Q: What does vdW-DF-C09 give for a sheet of MoWS4 (C2/m) (1 layer)?
A: The electron affinity is 4.08 eV.

Q: What does DFT (LDA) give for a (100)-oriented ordered Sn0.5Si0.5O2 surface (Pmn2_1) (film thickness 7.4 Å)?
A: The electron affinity is 6.20 eV.

Task: estimate the WC result for a (010)-oriented ordered Sb2Se1.5Te1.5 surface (C2/m) (film thickness 8.3 Å).
Answer: electron affinity 3.99 eV

Q: What does SCAN give for a (001)-oriented lanthanum niobate surface (I4_1/a) (film thickness 11.5 Å)?
A: The electron affinity is 2.87 eV.

Task: estimate the PBE+D3(BJ) result for a (110)-oriented cadmium telluride surface (film thickness 11.4 Å).
Answer: electron affinity 3.82 eV
In the lab, CdTe (F-43m) shows an electron affinity of 4.28 eV.

Task: estimate the DFT-PBE result for a (100)-oriented yttrium tantalate surface (I-4m2) (film thickness 6.0 Å).
Answer: electron affinity 3.87 eV

Q: What does HSE06@PBE give for a (001)-oriented ordered Sn0.5Ge0.5O2 surface (P2_1/c) (film thickness 5.0 Å)?
A: The electron affinity is 6.37 eV.

Task: estimate the HSE06@PBE result for a (11-20)-oriented B2NP surface (R3m) (film thickness 8.7 Å).
Answer: electron affinity 4.15 eV

Task: estimate the HSE06@PBE result for a (11-20)-oriented SbPbAsO6 surface (P312) (film thickness 10.4 Å).
Answer: electron affinity 4.11 eV

Q: What does PBE+D3(BJ) give for a 2D sheet of ordered MoS0.5Se1.5 (P2/m) (1L) (remark: doubtful)?
A: The electron affinity is 4.00 eV.

Q: What does DFT-PBE give for a (010)-oriented ordered CuCl0.5I0.5 surface (Pmc2_1) (film thickness 14.0 Å)?
A: The electron affinity is 4.01 eV.

Q: What does DFT-PBEsol give for a (110)-oriented Na2Mg2SbAs surface (Pmma) (film thickness 9.0 Å)?
A: The electron affinity is 3.17 eV.

Task: estimate the DFT-PBE result for a (11-20)-oriented aluminum nitride surface (film thickness 7.8 Å).
Answer: electron affinity 2.95 eV
In experiments on AlN (wurtzite, P63mc), the electron affinity is 1.9 eV (298 K).

Task: estimate the vdW-DF-cx result for a 2D sheet of SnBiSbSe4 (R3m) (N = 2 layers) (remark: doubtful).
Answer: electron affinity 5.14 eV

Q: What does PBE+D3 give for a 2D sheet of PbFCl-type SrFI (N = 2 layers)?
A: The electron affinity is 2.22 eV.

Q: What does DFT (LDA) give for the (11-20) surface of In2Ga2PAs3 (R3m) (10.2 Å film)?
A: The electron affinity is 4.42 eV.

Task: estimate the DFT-PBEsol result for a (010)-oriented AlBN2 surface (Cm) (film thickness 5.3 Å).
Answer: electron affinity 3.13 eV

Q: What does DFT-PBEsol give for the (100) surface of In2Al3P5 (Imm2) (6.0 Å film)?
A: The electron affinity is 4.98 eV.

Q: What does HSE06@PBE give for a (110)-oriented SnSeS surface (Imma) (film thickness 13.5 Å)?
A: The electron affinity is 5.21 eV.

Q: What does revPBE+D3(BJ) give for a (11-20)-oriented In2GaAl2P5 surface (R3m) (film thickness 6.0 Å)?
A: The electron affinity is 4.84 eV.

Task: estimate the DFT-PBEsol result for the (100) surface of orthorhombic MgGeN2 (Pna21) (8.2 Å film).
Answer: electron affinity 3.54 eV

Q: What does optB86b-vdW give for a sheet of α-GeSe (Pnma) (2 layers)?
A: The electron affinity is 3.67 eV.
Measurements on GeSe (Pnma) find an electron affinity of 4.27 eV (ionisation energy less the band gap).

Q: What does PBEsol+D3 give for a (101)-oriented ordered Ba0.5Sr0.5Cl2 surface (P4/mmm) (film thickness 16.3 Å)?
A: The electron affinity is 1.48 eV.

Task: estimate the rVV10 result for the (10-10) surface of SiGe5C6 (P31m) (9.5 Å film).
Answer: electron affinity 4.24 eV